DFT results

Task: estimate the PET-OMat-S (machine-learned potential) result for MnP-type nickel monogermanide (-2.25% uniaxial strain along [100], other dimensions held).
Answer: strain energy 4.465 meV/atom and uniaxial normal stress (compression negative) -4.776 GPa

Q: What does PBE+U give for Rb2NiC2O6 (space group Fdd2)?
A: The mean atomic volume is 16 Å^3/atom.

Task: estimate the PBEsol result for MgGeNP (space group P3m1) (+1% uniaxial strain along [11-20]) (remark: without LO-TO splitting).
Answer: highest Γ-point phonon frequency 702 1/cm

Q: What does PBE give for B1 sodium fluoride (+2% uniaxial strain along [110], other dimensions held)?
A: The frequency of the lowest Γ-point optical mode (negative values denote imaginary frequencies) is 205.5 1/cm.

Task: estimate the HSE06@PBE result for a sheet of NbWReS6 (+0.5% uniaxial strain in its plane, at right angles to a shortest lattice vector).
Answer: calculated Eg (direct) 1.877 eV

Q: What does PBEsol give for C5Si (space group P-3m1)?
A: The electron band mass is 0.48 m0.

Q: What does PET-OMAD-S (machine-learned potential) give for YInN2 (space group P4/mmm) (remark: without LO-TO splitting)?
A: The highest Γ-point phonon frequency is 467 1/cm.

Q: What does PBEsol give for indium gallium zinc oxide (InGaZnO4) (space group R3m) (-2% biaxial strain in the (0001) plane) (remark: doubtful)?
A: The mh* (harmonic average over directions) is 1.063 m0.

Q: What does PET-OMat-S+D3(BJ) (machine-learned potential) give for LiGaS2 (space group Cm)?
A: The relative energy vs. Pmn21 ordering is 22.04 meV/atom.

Q: What does GLLB-SC give for ScCu2InO4 (space group C2/m) (-1% biaxial strain in the (001) plane) (remark: doubtful)?
A: The mh* (harmonic average over directions) is 3.021 m0.

Task: estimate the PBEsol result for PtPdSi2 (space group Pmn21) (-3% uniaxial strain along [010]).
Answer: mean atomic volume 15 Å^3/atom

Q: What does MS2 give for an ultrathin sheet of InSbTe3 (+1.6% biaxial strain in its plane) (remark: doubtful)?
A: The electron affinity χ is 5.0 eV.

Task: estimate the PBE result for SbFeO3 (space group R3c) (remark: without LO-TO splitting).
Answer: highest Γ-point phonon frequency 616 1/cm

Task: estimate the optB86b-vdW result for an ultrathin sheet of HfTiS2Se2.
Answer: VBM depth below vacuum 5.7 eV

Q: What does PBEsol give for RhCo (space group P4/mmm) (remark: doubtful: a missing or small moment may come from starting with too little spin, or none)?
A: The electronic density of states near the Fermi level (within about 0.4 eV) is 1.735 states/eV per atom.

Q: What does PET-MAD-S 1.6 (machine-learned potential) give for KInBr2 (space group P-3m1)?
A: The mean atomic volume is 36 Å^3/atom.

Task: estimate the PBEsol result for YScGa2N4 (space group Cm) (at 9 GPa).
Answer: calculated E_gap 1.3 eV

Experiment gives CsCdCl3 (Pm-3m) a = 5.2 Å (diffraction). Experiment gives CsCdCl3 (P63/mmc) a density of 3.96 g/cm³ (single crystal, measured density).
Q: What does PBE give for cubic cesium cadmium trichloride (space group Pm-3m)?
A: The unit cell dimension a is 5.315 Å, the theoretical density is 3.889 g/cm³ and the mean distance to the closest neighbouring atom is 2.878 Å.

Q: What does LDA give for GdBi (space group Fm-3m) (-0.8% biaxial strain in the (111) plane) (remark: doubtful)?
A: The electronic density of states near the Fermi level (within about 0.2 eV) is 0.158 states/eV per atom and the spin polarisation in the vicinity of the Fermi level is 14.66 %.

Q: What does PBE+D3 give for Cd2Zn2S3Se (space group Pm)?
A: The mean atomic volume is 23 Å^3/atom.

Q: What does r2SCAN0 give for β-lithium metaaluminate (on the lattice of LiGaO2)?
A: The calculated Eg (direct) is 7.772 eV.

Experiment gives NbGe2 (P6222) a formation enthalpy of -20.8 kcal/mol (298 K).
Task: estimate the LDA result for niobium digermanide (NbGe2) (space group I4/mmm).
Answer: E_f -0.4 eV atom⁻¹

Q: What does PBEsol give for Na2TaNbO6 (space group R-3) (remark: doubtful)?
A: The mh* (harmonic average over directions) is 3.784 m0.

As measured, Ga2O3 (alpha (corundum, rhombohedral), R-3c) has an electron mass of 0.316 m_e (film, along c, infrared ellipsometry).
Q: What does PBEsol give for alpha-gallia (+2% uniaxial strain along [0001], other dimensions held)?
A: The electron band mass is 0.22 m0.